Compound; Space group; Case; Theory; Calculated bandgap energy [eV]; experiment
MnP-type PdSi(110) slab; No. 62; film thickness 4.4 Å; HSE06; 0.00; bulk PdSi (B31, Pnma): band gap 0 eV (a metal, no gap)
Al3B2P4As(010) slab; No. 8; film thickness 7.1 Å; r²SCAN+D3(BJ); 1.17; -
Zn2HgBiI3; No. 6; -; GW (G0W0 from HSE06); 1.53; -
TaIrZn2(110) slab; No. 216; film thickness 10.9 Å; WC; 0.00; -
Bi3SbS6(110) slab; No. 36; film thickness 8.5 Å; sX-LDA; 1.90; -
BaIrGe; No. 198; -; r²SCAN+D3(BJ)-ATM; 0.00; -
CeSbTe; -; (001)-oriented film, roughly 9 Å in thickness, outermost Te sites occupied by S; PBEsol; 0.00; -
AgGaTe2(11-20) slab; No. 160; film thickness 4.4 Å; HSE06; 2.63; bulk AgGaTe2 (chalcopyrite, I-42d): band gap 1.35 eV
Mg2NiO3(11-20) slab; No. 164; film thickness 4.5 Å; PBEsol+SOC; 0.29; -
BaYCuSe3; P21/m; (010) surface, 8.2 Å film; HISS; 2.95; -
RuO2(110) slab; No. 12; film thickness 9.0 Å; LDA; 0.00; bulk RuO2 (P42/mnm): band gap 0 eV (a metal, no gap)
LaIrRhAs2(100) slab; No. 129; film thickness 4.3 Å; HISS; 0.00; -
B20 CoSi; No. 198; -; N12; 0.00; -
H2Cd2O3; No. 164; -; HSE06+D3; 2.19; -
Ir8Cu(110) slab; No. 139; film thickness 17.2 Å; HSE06; 0.00; -
Hg2STe; No. 122; -; N12-SX; 0.00; -